Compound; Space group; Case; Method; Remark; Result; experimental value
trigonal ZrMoN2; P-3m1; -; DFT (LDA); -; "C13 197.8 GPa; C33 742.0 GPa; C44 244.9 GPa"; -
rhombohedral PbCdSeTe; R3m; at 6 GPa; DFT-r2SCAN; doubtful: the gap is so narrow that the bands may be crossed or inverted; theoretical minimum vertical band gap 1.244 eV; -
monoclinic ZrWAl6; C2/m; -; DFT-PBEsol; -; cell volume per atom 15.9 Å³ per atom; -
orthorhombic V3B4; Immm; -0.8% biaxial strain in the (001) plane; MACE-MPA-0 (machine-learned potential); -; cell volume per atom 8.5 Å³ per atom; unstrained V3B4 (Immm): volume 8.62 Å³/atom (295 K, diffraction)
rhombohedral ordered W0.75Mo0.25; R-3m; +1% biaxial strain in the (0001) plane; DFT-r2SCAN; -; "cell parameter a 9.051 angstrom; unit cell dimension c 2.723 angstrom; density 16.70 g/cm³; mean nearest-neighbour distance 2.723 angstrom; shortest bond length from W to its first coordination sphere 2.723 angstrom; largest W–ligand distance in the first coordination shell 2.766 angstrom"; -
GeSb2S2Te2; -; freestanding sheet; HSE06@PBE; doubtful: the step to a band edge, which was taken from another method's bands, may not hold here; ionization potential (IP) 5.19 eV; -
PbSb2Te4; R-3m; -; rev-vdW-DF2; -; "density 6.864 g/cm³; mean nearest-neighbour distance 3.109 angstrom; cell parameter a 4.393 angstrom; unit cell dimension c 41.74 angstrom; mean distance d_avg of the 6 nearest atoms from the Pb site 3.228 angstrom"; a = 4.351, c = 41.712 Å (trigonal)
CsCl-type PtMn; -; -; DFT-r2SCAN; not the ground state; "C11 79.44 GPa; C12 229.2 GPa; C44 103.5 GPa; largest local magnetic moment (spin contribution) 4.109 μB"; PtMn (P4/mmm): ordered moment 4.3 μB (for Mn, atomically ordered)
monoclinic PdCu5Sn2; Pm; +1% uniaxial strain along [100]; DFT-r2SCAN; -; "largest Cu–ligand distance in the first coordination shell 2.985 angstrom; strain averaged over the two transverse directions -0.342 %"; -
monoclinic Rb2Mg8YLuSb8; C2/m; +2% biaxial strain in the (001) plane; DFT-PBEsol; doubtful; electron band mass 0.27 m0; -
NaLiBa2As2; P-62m; -1.5% biaxial strain in the (10-10) plane; HSE06@PBE; -; theoretical bandgap energy 1.35 eV; -
NbSTe; P-6m2; -; optB86b-vdW; -; density of states N(E) averaged over approximately EF ± 0.2 eV 1.207 states/eV per atom; -
orthorhombic PdNi3; Cmmm; -3.6% biaxial strain in the (100) plane; DFT-PBEsol; -; net spin moment 0.55 Bohr magnetons per atom; unstrained Ni0.75Pd0.25 (alloy, Fm-3m): saturation moment per atom 0.59 μB
monoclinic ordered Hf0.75Zr0.25Se1.5Te0.5; Pm; -; PBE+D3(BJ); -; cell volume per atom 25.6 Å³ per atom; -
trigonal ordered Cd0.5Zn0.5S; P3m1; -1.5% biaxial strain in the (0001) plane; DFT-PBE; doubtful; "⟨ε∞⟩ 6.119; static refractive index n(0) averaged over directions 2.474"; -
orthorhombic ZrSiO4 (zirconium silicate); Cmmm; -; BLYP; without LO-TO splitting; highest Γ-point phonon frequency 797 cm⁻¹; ZrSiO4 (zircon, tetragonal, I41/amd): highest zone-centre phonon 1008 cm⁻¹ (Raman spectroscopy)